La2Co in C2/m, (20-1) surface, no spin
functional: r²SCAN+rVV10
surface energy per unit area: 0.6 J/m²

wurtz-stannite Ag2CdGeS4
functional: a fit to the RPA's screening (on r²SCAN's bands)
inverse range of the dielectric screening: 1.25 Å⁻¹

alpha-NaVO3
functional: r2SCAN
mean atomic volume: 14 Å³/atom
experiment: NaVO3 (Cc): volume = 13.74 Å³/atom (diffraction)

monoclinic Ba2LaBiO6 in C2/m
functional: DD-r²SCANH with spin-orbit coupling
calculated Eg: 4.3 eV
experiment: optical gap = 1.77 eV (monoclinic double perovskite, powder, diffuse reflectance)

trigonal AlSiSe3 in P-31m
functional: r²SCAN+rVV10
calculated Eg: 2.1 eV

Mn2Fe3Ga3 in Pmmm
functional: r2SCAN
maximum local moment m_max: 3.15 Bohr magnetons
magnetization: 1.52 T
absolute value of the spin polarization at EF: 21 %
ferromagnetic stabilization energy relative to the lowest competing magnetic order: 29 meV per magnetic atom

tetragonal SrZnF4 in I4_1/a
functional: r²SCAN+rVV10
ρ: 4.49 g/cm3
energy above the convex hull of competing phases: 22 meV atom⁻¹
cohesive energy: 4.63 eV atom⁻¹

tetragonal Co6AlSi in P4/mmm
functional: r2SCAN
enthalpy of formation: -0.2 eV atom⁻¹

Ra7Co6O19 in C2/m
functional: r2SCAN
enthalpy of formation: -2.0 eV atom⁻¹

Ca8Sn15SiO40 in Cm
functional: HSE06
mean atomic volume: 14 Å³/atom

orthorhombic Sc2Ti3Si4 in Pnma
functional: r2SCAN
remark: the magnetic order is undecided
maximum local moment m_max: 0.38 Bohr magnetons
magnetization: 0.09 T
absolute value of the spin polarization at EF: 17 %
ferromagnetic stabilization energy relative to the lowest competing magnetic order: 4 meV per magnetic atom

Na2PdSe2 in Cmc21
functional: optB86b-vdW
enthalpy of formation: -0.8 eV atom⁻¹

monoclinic K2CoO2 in P2_1/c
functional: r2SCAN
modulus of rigidity (G): 15 GPa
Young's modulus E: 40 GPa

triclinic ordered Hf0.75Zr0.25O2 in P-1, technetium-for-zirconium substitution
functional: the study of a defect in HSE06 (with r²SCAN's lattice and size correction)
donor level below the CBM (HSE06): 3.67 eV
defect acceptor charge transition level (CTL) relative to EV from the HSE06 hybrid functional: 4.36 eV
distance of the deepest charge transition level from the closer band edge, calculated with HSE06: 1.87 eV

(101)-oriented orthorhombic La4Sb3O4 surface in Amm2, a different cut
functional: r²SCAN+rVV10
surface energy per unit area: 0.8 J/m²

rhombohedral TaRh5Ga4 in R-3m
functional: r2SCAN
mean atomic volume: 14 Å³/atom

Ba3FeSbO7 in I4mm
functional: r²SCAN+U
mean atomic volume: 15 Å³/atom

hexagonal SrIn2Bi2 in P6_3/mmc
functional: r²SCAN+rVV10
mean atomic volume: 36 Å³/atom

cubic ordered Mg0.25Hg0.75Te in P-43m, nitrogen at an interstitial site
functional: r²SCAN+rVV10
binding energy Eb of one inserted N atom: -2.96 eV
partial atomic volume of a single added N atom: -14.7 Å³
change in total cell magnetisation on addition of one nitrogen atom: 1 Bohr magnetons

Mg3Au6In in P21/m, (001) surface
functional: PBEsol
electron work function: 4.3 eV

monoclinic W3I7 in C2/c
functional: r2SCAN
ρ: 6.16 g/cm3
energy above the convex hull of competing phases: -9 meV atom⁻¹
cohesive energy: 3.52 eV atom⁻¹

(102)-oriented tetragonal ZnGa2SnP4 surface in I-42m
functional: r2SCAN
surface energy per unit area: 0.9 J/m²

(112)-oriented tetragonal ordered Hf0.2Zr0.8C surface in I4/mmm
functional: r2SCAN
electron work function: 3.7 eV

Zr2CSe MAX phase
functional: PBEsol
calculated Eg: 0.0 eV
experiment: band gap = 0 eV (211 MAX phase, hexagonal, metallic, no gap)